| Compound | Space group | Functional | Calculated smallest direct gap [eV] | experimental value |
|---|---|---|---|---|
| CsBe2BO3F2 | R32 | HSE06@PBE | 7.935 | optical gap = 8.23 eV (UV absorption edge) |